{"compound": "orthorhombic Ag₃Sn", "system": "under biaxial strain of -1.5% in the (001) plane", "method": "PET-OMAD-S (machine-learned potential)", "V/N [Å3/atom]": 17.9, "lab value": "unstrained Ag3Sn (Pmmn): volume 18.49 Å³/atom (diffraction)"}
{"compound": "Lu4Ag2LiCuS8", "space_group": "Cm", "system": "-1.5% biaxial strain in the (001) plane", "method": "PET-MAD-S 1.6 (machine-learned potential)", "V/N [Å3/atom]": 20.8}